DFT results

Q: What does HISS give for O6 Ra2 S1 Zn1 (space group Fm-3m)?
A: The elastic modulus C11 is -40.28 GPa, the elastic modulus C12 is 234.1 GPa and the elastic modulus C44 is 110.4 GPa.

Task: estimate the DD-PBE0 result for Ba1 Mg5 P4 (space group P-3m1).
Answer: computed energy gap 1.53 eV

Task: estimate the r²SCAN result for FrRbLuInI6 (space group F-43m).
Answer: average electron effective mass 0.36 m0

Task: estimate the GGA-PBEsol result for SnHgS2 (space group P3m1) (remark: doubtful: it relaxed to a cell whose proportions differ from the given one's by over 8%).
Answer: elastic modulus C44 -2.94 GPa

Task: estimate the GGA-PBEsol result for Cu1 In2 P1 Se2 (space group I-4m2).
Answer: formation energy -0.34 eV per atom

Q: What does HSEsol give for C1 Hf2 (space group P-3m1)?
A: The computed energy gap is 0.00 eV.

Task: estimate the PET-OMat-S (machine-learned potential) result for Al3 Rh4 W1 (space group P4/mmm).
Answer: volume 13.8 Å3/atom

Task: estimate the GGA-PBEsol result for RbBiSe2 (space group R-3m) (remark: without LO-TO splitting).
Answer: highest-frequency Γ mode without LO–TO splitting 155 cm-1

Task: estimate the GGA-PBEsol result for Ce2 O6 Pd1 Zn1 (space group R-3).
Answer: lowest optical phonon frequency at Γ (imaginary shown as negative) -44.14 cm-1

Task: estimate the rev-vdW-DF2 result for CdI2-type GeI2 (remark: without LO-TO splitting).
Answer: highest-frequency Γ mode without LO–TO splitting 171 cm-1

Q: What does GGA-PBEsol give for B5 In1 P3 Sb3 (space group P3m1)?
A: The volume is 16.6 Å3/atom.

Q: What does G0W0+BSE give for MgZnO2 (space group I41/amd) (-0.75% biaxial strain in the (001) plane)?
A: The real part of the complex refractive index at 589 nm with excitonic effects is 1.938.

Task: estimate the GGA-PBEsol result for Hg2 Mg1 O3 (space group Immm).
Answer: density of states N(E) averaged over approximately E_F ± 0.2 eV 0.191 states/eV per atom, arithmetic mean of the Voigt and Reuss shear moduli 14.18 GPa, polycrystalline Young's modulus (Hill) 40.74 GPa, Poisson's ratio (Voigt–Reuss–Hill average) 0.436, polycrystalline longitudinal elastic wave velocity v_l 3.511 km s⁻¹ and polycrystalline shear wave velocity 1.179 km s⁻¹

Q: What does TASK give for Al6P3SbAs2 (space group Cm)?
A: The average electron effective mass is 0.32 m0.

Task: estimate the LDA result for Cd1 Pb4 S1 Te4 (space group R-3m).
Answer: lowest optical phonon frequency at Γ (imaginary shown as negative) 33.25 cm-1

Task: estimate the PET-OMat-S (machine-learned potential) result for Ag1 Al1 S2 (space group P-4m2) (under 0.5 GPa pressure).
Answer: volume 21.4 Å3/atom
In experiments on Ag1 Al1 S2 (P3m1) at ambient pressure, the volume is 18.14 Å³/atom (diffraction).

Q: What does HSE12s give for Cu1 Pd2 V1 (space group I-4m2)?
A: The net magnetic moment μ is 0.63 μB per atom.

Task: estimate the GGA-PBEsol result for Be1 Cd2 S4 Zn1 (space group R3m).
Answer: lowest optical phonon frequency at Γ (imaginary shown as negative) 33.66 cm-1, relative permittivity ε_r (electronic contribution, averaged over directions) 6.094, static refractive index n(0) averaged over directions 2.469 and birefringence Δn (n_e − n_o) 0.071

Task: estimate the GGA-PBEsol result for As1 Ba1 O8 P1 Zr1 (space group Cm) (-2.4% (001) biaxial strain).
Answer: energy relative to the unstrained structure 6.431 meV per atom and direction-averaged in-plane stress σ_ip (positive for tension) -2.830 GPa

Task: estimate the r2SCAN+rVV10 result for Ba1 O1 Te1 Zn1 (space group P3m1).
Answer: formation energy -1.86 eV per atom

Task: estimate the r²SCAN result for YSF (space group P-6m2).
Answer: volume 16.8 Å3/atom
As measured, YSF (P63/mmc) has a volume of 19.75 Å³/atom (diffraction).

Task: estimate the rSCAN result for O5 Sb1 V1 (space group C2/c).
Answer: average electron effective mass 1.44 m0

Q: What does HSE give for HgMgC4N4S4 (space group I-4) (remark: doubtful: it includes the strain energy of another functional's geometry)?
A: The formation energy is -0.04 eV per atom.

Q: What does HSE give for Al9 Ca2 La1 (space group R-3m) (remark: doubtful: it includes the strain energy of another functional's geometry)?
A: The formation energy is -0.34 eV per atom.